Calculated properties

formula, space group, system, theory, remark, result, observed
In₂Sc₃GdN₆, "P3m1, No. 156", -, DFT (r2SCAN), -, ΔE_f -1.4 eV/atom, -
IrLiS₂, "P3̄m1, No. 164", -, PET-OMat-S (machine-learned potential), -, ΔE_f -0.8 eV/atom, -
Hg₇Se₃Te₄, "R3m, No. 160", -, hybrid DFT (HSE06), -, volume 33 Å³ per atom, -
MnKO₂, "P2/c, No. 13", -, DFT (PBEsol), -, density 4.058 g/cc; average nearest-neighbor distance ⟨d_NN⟩ 2.068 Å; lattice parameter a 2.864 Å; unit-cell parameter b 6.941 Å; unit-cell edge length c 5.907 Å; lattice parameter β (conventional cell) 118.5 degrees, -
TiZnTeO₆, "P312, No. 149", -, hybrid DFT (HSE06), -, calculated electronic band gap 3.8 eV, -
Au₃Ba, "R3̄m, No. 166", -, DFT (PBEsol), without LO-TO splitting, maximum zone-center phonon frequency (no LO-TO splitting) 137 cm⁻¹, -
iron monosulfide (FeS), "P4/nmm, No. 129", uniaxial strain ∥ [100]: +2%, DFT-LDA, -, calculated electronic band gap 0.0 eV, FeS (P-62c): band gap 0.1 eV (p-type)
Ag2BC2, I4/mmm, -, PET-OMat-S (machine-learned potential), -, B_0 82 GPa, -
RbKPdBr4, Pmmm, -, PET-OMAD-S+D3(BJ) (machine-learned potential), -, ΔE_f -1.4 eV/atom, -
VMgN₂, "R3̄m, No. 166", -, WC, doubtful: it includes the strain energy of another functional's geometry, ΔE_f -1.1 eV/atom, -
Cu₂LaGe₂, "I4/mmm, No. 139", -, DFT (r2SCAN), without LO-TO splitting, maximum zone-center phonon frequency (no LO-TO splitting) 221 cm⁻¹, -
Y₂Ag, "P4/mmm, No. 123", -, DFT (PBEsol), -, ΔE_f -0.2 eV/atom, -
Al₂VZr, "P4/mmm, No. 123", using the TiVAl₂ cell parameters, DFT (PBEsol), -, average DOS within approximately ±0.2 eV of the Fermi level 0.609 states/eV per atom; average Fermi velocity 4.104 10⁵ m/s; intraband plasma frequency ω_p (isotropic average) 4.999 eV; Drude plasma frequency for light polarized in the basal plane 4.834 eV; Drude ħω_p (c-axis component) 5.313 eV; ρ_0λ averaged over transport directions 10.75 10⁻¹⁶ Ω m², -
ZnPd₂Sc, "P4/mmm, No. 123", -, rVV10, -, average DOS within approximately ±0.2 eV of the Fermi level 0.690 states/eV per atom; average Fermi velocity 3.701 10⁵ m/s, -
PbRhMnTi, "F4̄3m, No. 216", -, MACE-MPA-0 (machine-learned potential), -, B_0 121 GPa, -
Pd2NiSn, Fm-3m, on the lattice of Pd2AgSn, DFT-LDA, -, net magnetization 0.0 Bohr magnetons per atom, -
GaPt₃, "Pm3̄m, No. 221", using the Pt₃Pb cell parameters, hybrid DFT (HSE06), without LO-TO splitting, maximum zone-center phonon frequency (no LO-TO splitting) 137 cm⁻¹, -
MoW₄Ta₂, "R3̄m, No. 166", -, PET-OMat-S (machine-learned potential), -, volume 17 Å³ per atom, -
InBa₃O, "Pm3̄m, No. 221", -, SevenNet-l3i5 (machine-learned potential), -, ΔE_f -1.3 eV/atom, -
CaMgC4, Cmmm, -, DFT (PBEsol), -, m_e* 0.46 m_0, -
Si₄GeSn₃, "P2, No. 3", "uniaxial strain ∥ [001]: +2.4%, transverse dimensions constant", PET-MAD-S 1.6 (machine-learned potential), -, lowest zone-center optical phonon frequency (negative if imaginary) 63.72 cm⁻¹, -
SnCd3Te4, I-42m, -, DFT (PBEsol), -, static dielectric constant 14, -
VTa₅, "Cmmm, No. 65", +0.75% (010) biaxial strain, SevenNet-l3i5 (machine-learned potential), -, E(ε) − E(0) 0.818 meV per atom; avg. in-plane stress (+ = tension) 1.014 GPa, -
PbZnAg₂Te₄, "I4̄2m, No. 121", under an applied pressure of 3 GPa, DFT (r2SCAN), -, volume 31 Å³ per atom, -
Al₃CuPt₂, "P3̄m1, No. 164", -, PET-OMat-S (machine-learned potential), -, ΔE_f -0.8 eV/atom, -
Ba2TiZrO6, Amm2, -, DFT (PBEsol), -, B_0 140 GPa, -
PbTi2O5, C2, -, DFT-LDA, doubtful: it includes the strain energy of another functional's geometry, ΔE_f -3.0 eV/atom, -
ZrSi₂C₃, "Pmm2, No. 25", -, DFT (r2SCAN), -, hole conductivity effective mass (directional harmonic mean) 0.886 m_0, -
Mg₃SrS₄, "P4/mmm, No. 123", -, DFT (PBEsol), -, calculated direct band gap 2.247 eV, -
Ni₂YMg₂, "I4/mmm, No. 139", -, hybrid DFT (HSE06), -, C33 117.3 GPa; C44 10.88 GPa; ν (Hill average) 0.398; longitudinal sound speed in the polycrystalline material 4.551 km s⁻¹; aggregate shear-wave velocity V_S 1.877 km s⁻¹; θ_D from elastic constants 240.1 K, -
Na2InBiIBr5, P1, -, DFT (r2SCAN), -, calculated electronic band gap 2.4 eV, -
α-AuTi, -, uniaxial strain ∥ [001]: +0.8%, DFT (PBEsol), -, volume 16 Å³ per atom, unstrained AuTi (Pm-3m): volume 17.23 Å³/atom (diffraction)